First-principles data

formula	space group	method	result	expt.
Pd5TlAs	P4/mmm, tetragonal	r²SCAN	density 11.66 g/cm^3; mean nearest-neighbour (NN) spacing 2.598 Å; length of lattice vector a 4.032 Å; lattice parameter c 7.110 Å; mean distance between the thallium site and the 12 closest atoms 2.882 Å	a = 4.001, c = 7.043 Å (powder XRD)
Nb2ScSi	P4/mmm, tetragonal	r²SCAN	density 6.164 g/cm^3; mean nearest-neighbour (NN) spacing 2.790 Å; length of lattice vector a 3.946 Å; lattice parameter c 4.478 Å; mean distance between the silicon site and the 12 closest atoms 2.920 Å	-
Sn2GePb2	R-3m, rhombohedral	r²SCAN	density 6.831 g/cm^3; mean nearest-neighbour (NN) spacing 2.801 Å; length of lattice vector a 4.590 Å; lattice parameter c 57.90 Å; mean distance between the lead site and the 4 closest atoms 2.911 Å	-
PtHfSi	P-62m, hexagonal	r²SCAN	density 13.85 g/cm^3; mean nearest-neighbour (NN) spacing 2.556 Å; length of lattice vector a 6.547 Å; lattice parameter c 3.892 Å; shortest Pt nearest-neighbor distance 2.455 Å	-
Zr4Te3Se	I4mm, tetragonal	r2SCAN+D3(BJ)	density 7.134 g/cm^3; mean nearest-neighbour (NN) spacing 2.849 Å; length of lattice vector a 5.290 Å; lattice parameter c 13.75 Å; average nearest-neighbor distance around Te (CN = 5) 2.947 Å; average nearest-neighbor distance around Se (CN = 5) 2.792 Å	-
C14 Be2V	P63/mmc	r²SCAN	density 3.965 g/cm^3; mean nearest-neighbour (NN) spacing 2.265 Å; length of lattice vector a 4.356 Å; lattice parameter c 7.030 Å; mean distance between the vanadium site and the 16 closest atoms 2.569 Å	density 3.8 g/cm³, a = 4.399, c = 7.145 Å (hexagonal)
Pt2ZrS5Se	Cm, monoclinic	r2SCAN+rVV10	density 6.168 g/cm^3; mean nearest-neighbour (NN) spacing 2.429 Å; length of lattice vector a 13.62 Å; length of lattice vector b 3.593 Å; lattice parameter c 8.316 Å; conventional unit cell angle β 107.6 deg	-
Zn3HgTe4	Cm, monoclinic	HSE06	density 6.165 g/cm^3; mean nearest-neighbour (NN) spacing 2.684 Å; length of lattice vector a 16.39 Å; length of lattice vector b 4.408 Å; lattice parameter c 7.638 Å; conventional unit cell angle β 117.6 deg	-
Sc2LaNS2	P-3m1, trigonal	r²SCAN	density 4.859 g/cm^3; mean nearest-neighbour (NN) spacing 2.526 Å; length of lattice vector a 3.522 Å; lattice parameter c 9.764 Å; mean distance between the sulfur site and the 3 closest atoms 2.576 Å	-
Ti2RuHfN2	Pm, monoclinic	r²SCAN	density 8.857 g/cm^3; mean nearest-neighbour (NN) spacing 2.069 Å; length of lattice vector a 4.720 Å; length of lattice vector b 3.027 Å; lattice parameter c 5.295 Å; conventional unit cell angle β 91.35 deg	-
Mg2GeZn2O5	R3m, rhombohedral	r²SCAN	density 4.376 g/cm^3; mean nearest-neighbour (NN) spacing 1.985 Å; length of lattice vector a 3.238 Å; lattice parameter c 41.61 Å; mean distance between the germanium site and the 4 closest atoms 2.209 Å	-
CuCaSrBa2	P4/mmm, tetragonal	r²SCAN	density 3.201 g/cm^3; mean nearest-neighbour (NN) spacing 3.338 Å; length of lattice vector a 6.365 Å; lattice parameter c 5.965 Å; mean distance between the copper site and the 6 closest atoms 3.116 Å	-
ScCu3	I4/mmm, tetragonal	r²SCAN	density 7.049 g/cm^3; mean nearest-neighbour (NN) spacing 2.675 Å; length of lattice vector a 3.886 Å; lattice parameter c 7.352 Å; mean distance between the scandium site and the 12 closest atoms 2.699 Å	-
W4Se3S3Te2	P1	r2SCAN+D3(BJ)	density 8.791 g/cm^3; mean nearest-neighbour (NN) spacing 2.491 Å; length of lattice vector a 6.604 Å; length of lattice vector b 6.605 Å; lattice parameter c 6.891 Å; average nearest-neighbor distance around S (CN = 3) 2.418 Å	-
VRbOBrCl3	P1, triclinic	PBEsol	density 3.066 g/cm^3; mean nearest-neighbour (NN) spacing 2.234 Å; length of lattice vector a 4.724 Å; length of lattice vector b 6.333 Å; lattice parameter c 6.952 Å; ⟨dNN⟩ for Br 2.407 Å	-
La2AgAuIn2Ga4	C2	r²SCAN	density 8.169 g/cm^3; mean nearest-neighbour (NN) spacing 2.726 Å; length of lattice vector a 6.235 Å; length of lattice vector b 11.35 Å; lattice parameter c 6.272 Å; conventional unit cell angle β 90.98 deg	-
Ge5S2Se3	I4/mmm, tetragonal	r²SCAN	density 5.187 g/cm^3; mean nearest-neighbour (NN) spacing 2.688 Å; length of lattice vector a 3.918 Å; lattice parameter c 27.70 Å; mean distance between the germanium site and the 6 closest atoms 2.770 Å	-
Zn3HgMgS3Te2	Cm, monoclinic	HSE06	density 5.125 g/cm^3; mean nearest-neighbour (NN) spacing 2.453 Å; length of lattice vector a 13.70 Å; length of lattice vector b 4.144 Å; lattice parameter c 10.15 Å; conventional unit cell angle β 119.7 deg	-
Al3PtZr2	P3m1, trigonal	r²SCAN	density 7.009 g/cm^3; mean nearest-neighbour (NN) spacing 2.774 Å; length of lattice vector a 2.985 Å; lattice parameter c 14.08 Å; mean distance between the zirconium site and the 12 closest atoms 3.095 Å	-
PdLaGe	I41md, tetragonal	r²SCAN	density 7.596 g/cm^3; mean nearest-neighbour (NN) spacing 2.752 Å; length of lattice vector a 4.289 Å; lattice parameter c 15.12 Å; mean distance between the palladium site and the 3 closest atoms 2.498 Å	-
Y2ScN2	Cm	r²SCAN	density 4.894 g/cm^3; mean nearest-neighbour (NN) spacing 2.312 Å; length of lattice vector a 17.95 Å; length of lattice vector b 3.405 Å; lattice parameter c 5.895 Å; conventional unit cell angle β 109.1 deg	-
Al4AsSbBi2	P2/m, monoclinic	r²SCAN	density 6.403 g/cm^3; mean nearest-neighbour (NN) spacing 2.777 Å; length of lattice vector a 6.876 Å; length of lattice vector b 3.947 Å; lattice parameter c 7.274 Å; conventional unit cell angle β 108.3 deg	-
Sc2PS	P4/mmm, tetragonal	r²SCAN	density 3.473 g/cm^3; mean nearest-neighbour (NN) spacing 2.631 Å; average nearest-neighbor distance around S (CN = 6) 2.634 Å; average nearest-neighbor distance around P (CN = 6) 2.634 Å	-
AlGa2P2N	I-4m2, tetragonal	r²SCAN	density 3.938 g/cm^3; mean nearest-neighbour (NN) spacing 2.195 Å; length of lattice vector a 3.648 Å; lattice parameter c 15.36 Å; mean distance between the nitrogen site and the 4 closest atoms 2.075 Å	-
Sn5SiAs6	Cm, monoclinic	r2SCAN+D3(BJ)	density 5.474 g/cm^3; mean nearest-neighbour (NN) spacing 2.575 Å; length of lattice vector a 16.42 Å; length of lattice vector b 3.991 Å; lattice parameter c 10.04 Å; conventional unit cell angle β 99.17 deg	-
Pb2Rh	I4/mcm, tetragonal	PBEsol	density 13.25 g/cm^3; mean nearest-neighbour (NN) spacing 2.886 Å; length of lattice vector a 6.680 Å; lattice parameter c 5.811 Å; mean distance between the lead site and the 15 closest atoms 3.333 Å	a = 6.65, c = 5.85 Å (CuAl2 type (C16))
cesium tetrachlorozincate	I4/mmm, tetragonal	r²SCAN	density 3.604 g/cm^3; mean nearest-neighbour (NN) spacing 2.752 Å; length of lattice vector a 5.123 Å; lattice parameter c 16.61 Å; mean distance between the zinc site and the 6 closest atoms 2.504 Å	Cs2ZnCl4 (Pnma): density 3.329 g/cm³ (pycnometry)
CuCeSeTe	R-3m, rhombohedral	PBEsol	density 6.867 g/cm^3; mean nearest-neighbour (NN) spacing 2.735 Å; length of lattice vector a 4.578 Å; lattice parameter c 32.79 Å; mean distance between the cerium site and the 10 closest atoms 3.142 Å	-
MgLi2GeSe4	I-4, tetragonal	r²SCAN	density 3.627 g/cm^3; mean nearest-neighbour (NN) spacing 2.442 Å; length of lattice vector a 5.938 Å; lattice parameter c 11.08 Å; average nearest-neighbor distance around Se (CN = 4) 2.519 Å	MgLi2GeSe4 (orthorhombic): density 3.686 g/cm³ (single crystal, 153 K, calculated from X-ray cell)
AgCuIn2SeSTe2	P1	r²SCAN	density 5.661 g/cm^3; mean nearest-neighbour (NN) spacing 2.485 Å; length of lattice vector a 6.082 Å; length of lattice vector b 6.102 Å; lattice parameter c 7.412 Å; average nearest-neighbor distance around Se (CN = 4) 2.617 Å	-
AuCuIn2Te4	I-42m	r²SCAN	density 6.536 g/cm^3; mean nearest-neighbour (NN) spacing 2.661 Å; length of lattice vector a 6.346 Å; lattice parameter c 12.62 Å; mean distance between the gold site and the 4 closest atoms 2.745 Å	-
Cu8Ni2IrCo	I4/mmm, tetragonal	r²SCAN	density 10.54 g/cm^3; mean nearest-neighbour (NN) spacing 2.500 Å; length of lattice vector a 3.566 Å; lattice parameter c 21.73 Å; average nearest-neighbor distance around Ir (CN = 12) 2.584 Å; average nearest-neighbor distance around Co (CN = 12) 2.584 Å	-